Simulation summary

r2SCAN predicts that AlMoNb₂ (#131) has a volume of 16.6 Å³ per atom.
HSE06 gives Y2Fe4Si3Ge (Amm2) a volume of 14.9 Å³ per atom.
GFN1-xTB (tight binding) gives hexagonal-diamond Ge (P63/mmc) a volume of 24.3 Å³ per atom. Measurements on Ge (Fd-3m) find a volume of 22.63 Å³/atom (298 K, diffraction).
PET-MAD-S 1.6 (machine-learned potential) predicts that AlPt₄Ti (#65) (biaxially strained by +1% in the (001) plane) has a volume of 15.3 Å³ per atom.
BEEF-vdW predicts that Pt2Cu (I4/mmm) has a volume of 14.8 Å³ per atom.
HSE06 gives Y2PdTe (R-3m) a volume of 27.0 Å³ per atom.
PET-OMAD-S (machine-learned potential) gives AuK₂Cs₃Sb₂ (#166) (biaxially strained by +2.4% in the (0001) plane) a volume of 41.1 Å³ per atom.
MACE-MPA-0 (machine-learned potential) gives MgAs₂O₄ (#12) a volume of 15.6 Å³ per atom.
MACE-MPA-0 (machine-learned potential) gives Ti2Si3C5 (I-4m2) a volume of 11.6 Å³ per atom.
MEAM (force field) gives NiPt₇ (#225) (biaxially strained by +2% in the (001) plane) a volume of 14.7 Å³ per atom.
PBEsol predicts that Pb₂Cd₂SSe₃ (#156) has a volume of 31.3 Å³ per atom.
HISS gives Bi₂Sc₄AsTe (#65) a volume of 24.8 Å³ per atom.
r2SCAN+D3(BJ) gives Sc₂OS₂ (#36) a volume of 16.1 Å³ per atom.
r2SCAN predicts that AlZn3 (R-3m) has a volume of 14.9 Å³ per atom.
EAM (force field) gives FePt₂Ni (#123) a volume of 12.7 Å³ per atom.
SevenNet-0 (machine-learned potential) predicts that PtCoF₆ (#148) (3 GPa) has a volume of 12.2 Å³ per atom. In experiments on PtCoF6 (R-3) at ambient pressure, the volume is 12.46 Å³/atom (diffraction).